DFT results

With r2SCAN shifted to the HSE06 gap, we obtain for RbNaAgH3 (space group P21/m) a refractive index at 589 nm for light polarized at 24° to a of 1.82, a RI at 589 nm (41° from the c axis) of 1.90 and a refractive index along the b axis at 589 nm of 2.04.

With r²SCAN, we obtain for hexagonal Nd3CoAlS7 (space group P63) a Nd 5d electron count per atom (filled states) of 1.8, a Co 3d electron count per atom (filled states) of 7.4, an occupied Co 3d band centre relative to the VBM of -2.43 eV, an Al 3p electron count per atom (filled states) of 1.6, a S 3p electron count per atom (filled states) of 4.8 and an occupied S 3p band centre relative to the VBM of -2.45 eV.

Calculations on orthorhombic V12Ga3Si (space group Pmmm) with r²SCAN yield an average net Bader charge per V atom of 0.42 e, an average net Bader charge per Ga atom of -1.20 e and an average net Bader charge per Si atom of -1.48 e.

Calculations on tetragonal CoRh2Pt (space group I-4m2) with r²SCAN yield a μ_Co of 2.24 Bohr magnetons and a μ_Pt of 0.23 Bohr magnetons.

With r²SCAN, we obtain for Pr3GdAl4O12 (space group R32) an electron DOS effective mass of 39 m₀, an effective conduction band density of states (300 K) of 6.1e+21 cm^-3, an energy distance to the next-lowest conduction band with the same spin orientation of 0.00 eV, an energy of the opposite-spin conduction band minimum above the CBM of 0.42 eV, a hole effective mass mh* of 2.0 m₀ and a hole DOS mass mdh of 5.4 m₀.

Calculations on tetragonal Ba5PtSe4 (space group I4/mmm) with r2SCAN+rVV10 yield a 11 component of the elastic stiffness tensor in Voigt notation of 69.4 GPa, a 12 component of the elastic stiffness tensor in Voigt notation of 39.6 GPa, a 13 component of the elastic stiffness tensor in Voigt notation of 13.7 GPa, a 33 component of the elastic stiffness tensor in Voigt notation of 95.0 GPa, a 44 component of the elastic stiffness tensor in Voigt notation of 15.4 GPa and a 66 component of the elastic stiffness tensor in Voigt notation of 40.7 GPa.

Calculations on zinc-blende ZnPo with r2SCAN+rVV10 shifted to the HSE06 gap yield a direct absorption coefficient at 589 nm of 9.2 per μm and an ideal PCE at 0.5 μm absorber thickness (direct transitions only) of 15.4 %.

Calculations on hexagonal Ca5Ga5Sn (space group P-6m2) with r²SCAN yield an average net Bader charge per Ca atom of 1.30 e, an average net Bader charge per Ga atom of -0.82 e and an average net Bader charge per Sn atom of -2.40 e.

Calculations on AgHgPO4 (space group Fdd2) with r²SCAN yield an electron DOS effective mass of 0.52 m₀, an effective conduction band density of states (300 K) of 9.5e+18 cm^-3, an energy distance from the lowest conduction band to the next of 2.18 eV, a hole effective mass mh* of 3.1 m₀, a hole DOS mass mdh of 5.7 m₀ and a valence band effective density of states Nv at 300 K of 3.4e+20 cm^-3.

With r²SCAN, we obtain for tetragonal Sr5Mg4Ag (space group P4/mmm) an absorption cross section per particle volume (C_abs/V) for a small sphere immersed in water, 400 to 700 nm of 34 μm²/μm³ and an absorption cross section per particle volume (C_abs/V) for a small sphere immersed in water, 700 to 1350 nm of 11 μm²/μm³.

Calculations on orthorhombic Hf3Zr2Mn (space group Cmmm) with r²SCAN yield a modulus of rigidity (G) of 56.5 GPa, an elastic modulus of 146 GPa, a Poisson ratio of 0.29, a theoretical density of 10.4 g/cc, a B of 115 GPa and a universal anisotropy of 0.15.

Calculations on 121Sb Mössbauer spectroscopy of orthorhombic nickel antimonide sulfide (space group Pmn21) with r²SCAN yield a δ(Sb) relative to InSb of -2.26 mm/s, an electric quadrupole interaction parameter eQV_zz for antimony of -12.70 mm/s, a Sb-site Vzz of 29.0 ×10²¹ V/m² and an asymmetry parameter η of the Sb EFG tensor of 0.19.

With r²SCAN, we obtain for orthorhombic La3AsO6 (space group Cmc21) a hydrostatic pressure coefficient of the energy gap of -14.6 meV/GPa, a calculated band gap volume deformation potential of 1.40 eV, a calculated derivative of the smallest direct gap with respect to ln V of 1.18 eV and a B of 96.5 GPa.

With r²SCAN, we obtain for hexagonal CeNiGe (space group P63/mmc) an average volume per atom of 19.3 Å³ per atom. Experiment gives CeNiGe (Pnma) a volume of 18.83 Å³/atom (diffraction).

Calculations on monoclinic Ag2CdGaF8 (space group P2/m) with r2SCAN shifted to the HSE06 gap yield a calculated absorption onset energy minus bandgap of 0.14 eV, a direct absorption onset at α = 10 μm⁻¹ of 0.97 eV, a direct absorption coefficient at 589 nm of 0.47 per μm and an ideal PCE at 0.5 μm absorber thickness (direct transitions only) of 16.8 %.

With r²SCAN, we obtain for rhombohedral MgAu3Zn3 (space group R-3) a density of states at the Fermi level with spin-orbit coupling of 0.24 per eV per atom.